{"compound": "Ba1 Ga3 Mg1", "space_group": "I-4m2", "method": "PET-MAD-S 1.6 (machine-learned potential)", "average volume per atom [A^3/atom]": 23.6}
{"compound": "ordered Ta0.5Nb0.5C", "space_group": "I41/amd", "method": "PET-OMat-S (machine-learned potential)", "average volume per atom [A^3/atom]": 11.3}
{"compound": "Au2 Ga1 In1 Zn1", "space_group": "P3m1", "method": "PET-MAD-S 1.6 (machine-learned potential)", "average volume per atom [A^3/atom]": 19.9}
{"compound": "Pb2 Se2 Sn1 Te1", "space_group": "P-3m1", "method": "TM", "average volume per atom [A^3/atom]": 29.6}
{"compound": "CsCa2TaO5", "space_group": "Immm", "method": "LDA", "average volume per atom [A^3/atom]": 14.4}
{"compound": "L12 Fe3Ga", "method": "r²SCAN+rVV10", "average volume per atom [A^3/atom]": 12.0, "lab value": "volume 12.45 Å³/atom (diffraction)"}
{"compound": "B2 F2 Pb1 S3", "space_group": "P31m", "method": "rVV10", "average volume per atom [A^3/atom]": 16.9}
{"compound": "Cd1 Se4 Te1 Zn4", "space_group": "Imm2", "method": "PBEsol", "average volume per atom [A^3/atom]": 24.5}